Simulation summary

| Formula | Space group | Case | experiment | Method | Remark | Result |
|---|---|---|---|---|---|---|
| orthorhombic ordered Si<sub>0.5</sub>Ge<sub>0.5</sub> (001) surface | Pmma | 22.0 Å thick hydrogen-passivated film | - | DFT (LDA) | - | nucleus-to-nucleus film thickness excluding hydrogen atoms 20.50 Å; minimum interatomic distance excluding H atoms 2.351 Å |
| trigonal ordered Hg<sub>0.5</sub>Cd<sub>0.5</sub>Se (11-20) surface | P3m1 | 6.6-Å-thick slab | - | RPBE | - | ionisation energy 5.63 eV |
| orthorhombic Cu<sub>3</sub>RhCo<sub>2</sub>Al<sub>6</sub> | Cmmm | - | - | DFT-PBEsol | - | volume per atom 12.4 Å3/atom |
| Zn2Ge2As3P | C2 | - | - | DFT-PBE | - | mixing energy relative to ZnGeAs<sub>2</sub> and ZnGeP<sub>2</sub> in the I-42d structure 3.392 meV atom⁻¹ |
| monoclinic SiO<sub>2</sub> (100) surface | P2<sub>1</sub> | 13.1-Å-thick slab | SiO2 (phase not stated): electron affinity 0.9 eV | DFT-PBE | - | conduction band minimum below the vacuum level 4.68 eV |
| GeSSe | - | neutral missing selenium atom in a sheet, supercell size: 36 atoms, reference: pure elements | - | DFT-PBEsol | doubtful: it includes the strain energy of another functional's geometry | formation enthalpy -0.03 eV |
| monoclinic Sc<sub>4</sub>InAl<sub>2</sub>N<sub>7</sub> | Cm | - | - | DFT-PBE | - | effective mass of electrons 0.47 m0 |
| tetragonal AgI | I-4m2 | at a (001) biaxial strain of +3% | unstrained AgI (phase not stated): band gap 2.8 eV (direct) | DFT-HSE06 | - | theoretical largest energy gap near the Fermi level 2.465 eV; theoretical electronic gap between occupied and empty levels 2.465 eV |
| orthorhombic ordered Cd<sub>0.5</sub>Zn<sub>0.5</sub>Se<sub>0.5</sub>Te<sub>0.5</sub> | Pmm2 | chlorine atom occupying a selenium lattice site, sublattice concentration 1/8 | - | DFT-PBE | - | unit-cell parameter a 4.435 Å; lattice constant b 4.389 Å; c 6.208 Å; average of the 4 shortest interatomic distances from the doping site 2.978 Å; ΔV<sub>atom</sub>/V<sub>atom</sub> 2.140 % |
| beta-Ge<sub>3</sub>N<sub>4</sub> | - | neutral native nitrogen interstitial, 28-atom supercell | - | BLYP+D3 | doubtful | theoretical largest energy gap near the Fermi level 0.558 eV |
| orthorhombic Pt<sub>2</sub>Pd<sub>4</sub>Si<sub>3</sub> | Amm2 | - | - | SevenNet-l3i5 (machine-learned potential) | - | B<sub>0</sub> 193 GPa |
| Zr2CN | R-3m | - | - | WC | doubtful: it includes the strain energy of another functional's geometry | formation energy per atom -1.49 eV/atom |
| monoclinic Pt<sub>2</sub>Ni<sub>3</sub>Cu | P2/m | - | - | DFT (LDA) | - | unit-cell parameter a 4.361 Å; lattice constant b 2.621 Å; c 6.255 Å; ρ 14.64 g/cm3; mean nearest-neighbour distance 2.512 Å; angle between the a and c axes of the conventional cell 92.79 deg |
| rhombohedral ordered Mg<sub>0.4</sub>Zn<sub>0.6</sub>O | R3m | arsenic atom occupying an oxygen lattice site (site 3 of 5), sublattice concentration 1/20 | - | DFT-PBE | - | ΔE<sub>sub</sub> 4.99 eV |
| tetragonal ordered AlSb<sub>0.25</sub>As<sub>0.75</sub> | P-42m | neutral aluminum antisite on the arsenic site (site 2 of 2), 64-atom simulation cell, +1.5% equibiaxial strain parallel to (001) | - | DFT-PBE | doubtful | total spin moment per cell 1.938 μB |
| rhombohedral SnSb<sub>2</sub>Te<sub>4</sub> | R-3m | - | - | DFT-r2SCAN | - | theoretical lowest direct bandgap 0.266 eV |
| ZrSeTe | P-6m2 | As substituting for Se, 1 in 8 | - | PBE+D3(BJ) | - | unit-cell parameter a 3.805 Å; c 13.02 Å; average of the 3 shortest interatomic distances from the doping site 2.637 Å; ΔV<sub>atom</sub>/V<sub>atom</sub> 2.270 % |
| trigonal Ge3SSeTe | P3m1, no. 156 | two-dimensional structure, layer count 2 | - | rev-vdW-DF2 | - | mean nearest-neighbour distance 2.636 Å; z<sub>max</sub> − z<sub>min</sub> of the atomic positions 19.80 Å; mean interlayer distance 10.94 Å |
| monoclinic ordered In<sub>0.5</sub>Ga<sub>0.5</sub>As<sub>0.75</sub>P<sub>0.25</sub> | Cm | - | - | GFN1-xTB (tight binding) | - | volume per atom 24.7 Å3/atom |
| WZ InAs (11-20) surface | - | 8.6-Å-thick slab | InAs (wurtzite, P63mc): band gap 0.44 eV (nanostructure, 300 K, polarized photocurrent spectroscopy) | HSEsol | - | theoretical lowest direct bandgap 1.656 eV |
| TiS2 | P-3m1 | - | formation enthalpy -97.3 kcal/mol (α, 298 K) | DFT (LDA) | doubtful: it includes the strain energy of another functional's geometry | formation energy per atom -1.47 eV/atom |
| rhombohedral Hg<sub>2</sub>PI | R3m | - | - | vdW-DF-cx | - | formation energy per atom -0.21 eV/atom |
| tetragonal HfSnGe<sub>2</sub>O<sub>8</sub> | I-4 | antimony atom occupying a germanium lattice site (site 1 of 2), sublattice concentration 1/8 | - | DFT-PBE | doubtful: the moment doesn't fit the electron count, so bands are partly filled on this k-mesh | total spin moment per cell 0.778 μB; maximum local spin moment 0.111 μB |
| tetragonal TaAs (100) surface | I4<sub>1</sub>md | 6.8-Å-thick slab | - | PET-OMAD-S (machine-learned potential) | - | γ<sub>surf</sub> 2.35 J/m² |
| rhombohedral ordered InP<sub>0.8</sub>As<sub>0.2</sub> | R3m | - | - | DFT-PBE | - | stiffness matrix element C13 30.92 GPa; stiffness matrix element C33 109.9 GPa; stiffness matrix element C44 26.04 GPa; Poisson's ratio (Voigt–Reuss–Hill average) 0.278; Vickers hardness (empirical model) 4.468 GPa |
| monoclinic GeSi<sub>2</sub>O<sub>6</sub> | C2 | - | - | DFT-PBEsol | - | volume per atom 13.0 Å3/atom |
| tetragonal TiAl<sub>2</sub> | I4<sub>1</sub>/amd | - | TiAl2 (Cmmm): volume 16.09 Å³/atom (diffraction) | DFT-PBEsol | - | volume per atom 15.6 Å3/atom |
| 1T-HfS<sub>2</sub> | - | iodine atom occupying a sulfur lattice site, doped at 1 in 18, biaxially strained by +1.6% in the (0001) plane | - | PBE+D3(BJ) | - | unit-cell parameter a 3.656 Å; c 5.892 Å; average of the 3 shortest interatomic distances from the doping site 2.941 Å; ΔV<sub>atom</sub>/V<sub>atom</sub> 2.950 % |
| orthorhombic Ni<sub>3</sub>Sn (100) surface | Pmmn | 6.3-Å-thick slab | - | DFT-PBEsol | - | WF 4.86 eV |
| Hg2Zn2Se2TeS | R3m | (11-20) surface, 8.6 Å film | - | PET-OMAD-S (machine-learned potential) | - | γ<sub>surf</sub> 0.18 J/m² |
| orthorhombic ordered Hf<sub>0.25</sub>Zr<sub>0.5</sub>Ti<sub>0.25</sub>O<sub>2</sub> | C222 | - | - | MACE-MPA-0 (machine-learned potential) | - | mixing energy relative to HfTi<sub>3</sub>O<sub>8</sub> and HfZr<sub>3</sub>O<sub>8</sub> in the C222 structure 15.52 meV atom⁻¹ |
| MgZnO2 | P3m1 | (11-20) surface, 8.2 Å film | - | DFT-PBE | - | conduction band minimum below the vacuum level 3.63 eV |